{"formula": "karrooite (Ti2MgO5)", "sg": "Cmcm", "case": "P = 9 GPa", "xc": "PBEsol", "average volume per atom [A^3/atom]": 11, "experiment": "Ti2MgO5 (Cmcm) at ambient pressure: volume 11.37 Å³/atom (diffraction)"}